Simulation summary

Q: What does r2SCAN+rVV10 give for triclinic NbInBiTe5 (space group P1) (remark: the magnetic order is undecided)?
A: The largest atomic moment is 0.28 μB, the magnetisation is 0.01 T, the size of the spin polarisation at Fermi level is 3 % and the lead of parallel spins over the best other order is 0.0 meV per magnetic atom.

Task: estimate the DFT-r2SCAN result for tetragonal BeMn2 (space group I4/mcm) (remark: the magnetic order is undecided).
Answer: largest atomic moment 3.24 μB, magnetisation 0.00 T, size of the spin polarisation at Fermi level 0.00 % and lead of parallel spins over the best other order -201 meV per magnetic atom

Q: What does r2SCANh give for monoclinic Fe2Cu4O5 (space group Pc)?
A: The largest atomic moment is 3.65 μB, the magnetisation is 0.00 T and the lead of parallel spins over the best other order is -179 meV per magnetic atom.

Task: estimate the r2SCAN+rVV10 result for monoclinic TaRuO5 (space group P2/c).
Answer: largest atomic moment 1.05 μB, magnetisation 0.00 T and lead of parallel spins over the best other order -162 meV per magnetic atom

In experiments on MnF2 (P42/mnm), the ordered moment is 5.12 μB (for Mn, neutron powder diffraction).
Q: What does r2SCAN+U give for rutile-type manganous fluoride?
A: The largest atomic moment is 4.26 μB, the magnetisation is 0.00 T and the lead of parallel spins over the best other order is -18 meV per magnetic atom.

Task: estimate the DFT-r2SCAN result for orthorhombic IrMg3O5 (space group Pmn21).
Answer: largest atomic moment 0.25 μB, magnetisation 0.00 T, size of the spin polarisation at Fermi level 0.00 % and lead of parallel spins over the best other order -5 meV per magnetic atom

Task: estimate the r2SCAN+rVV10 result for rhombohedral Ni4YPSe4 (space group R3) (remark: the magnetic order is undecided).
Answer: largest atomic moment 0.89 μB, magnetisation 0.05 T and size of the spin polarisation at Fermi level 41 %

Task: estimate the r2SCAN+U result for orthorhombic WMnCuO5F (space group Pna21).
Answer: largest atomic moment 3.29 μB, magnetisation 0.36 T and lead of parallel spins over the best other order -21 meV per magnetic atom

Q: What does DFT-r2SCAN give for Ca2CrOsO6 (space group P21/c)?
A: The largest atomic moment is 2.24 μB, the magnetisation is 0.00 T and the lead of parallel spins over the best other order is -173 meV per magnetic atom.

Q: What does DFT-r2SCAN give for rhombohedral RhFe7Nb2Hf2 (space group R3m)?
A: The largest atomic moment is 2.57 μB, the magnetisation is 0.00 T, the size of the spin polarisation at Fermi level is 0.00 % and the lead of parallel spins over the best other order is -27 meV per magnetic atom.

Q: What does r2SCAN+rVV10 give for tetragonal TaSc2FeS6 (space group I-4m2) (remark: the magnetic order is undecided)?
A: The largest atomic moment is 3.48 μB, the magnetisation is 0.00 T and the size of the spin polarisation at Fermi level is 0.00 %.

Task: estimate the r2SCAN+U result for monoclinic VRhOF4 (space group Pc) (remark: the magnetic order is undecided).
Answer: largest atomic moment 1.71 μB, magnetisation 0.29 T, size of the spin polarisation at Fermi level 99 % and lead of parallel spins over the best other order 1 meV per magnetic atom

Q: What does r2SCAN+rVV10 give for Bi2NiSiS6 (space group P21/c)?
A: The largest atomic moment is 1.40 μB, the magnetisation is 0.00 T and the lead of parallel spins over the best other order is -4 meV per magnetic atom.

Q: What does DFT-r2SCAN give for orthorhombic CuMn2 (space group Fmmm)?
A: The largest atomic moment is 3.69 μB, the magnetisation is 0.00 T, the size of the spin polarisation at Fermi level is 0.00 % and the lead of parallel spins over the best other order is -170 meV per magnetic atom.

Q: What does DFT-r2SCAN give for tetragonal NbSiO4 (space group I4/mcm)?
A: The largest atomic moment is 0.58 μB, the magnetisation is 0.21 T, the size of the spin polarisation at Fermi level is 100 % and the lead of parallel spins over the best other order is 13 meV per magnetic atom.

Task: estimate the r2SCAN+U+rVV10 result for monoclinic CrAgF7 (space group P21/c) (remark: the magnetic order is undecided).
Answer: largest atomic moment 0.92 μB, magnetisation 0.00 T and lead of parallel spins over the best other order -23 meV per magnetic atom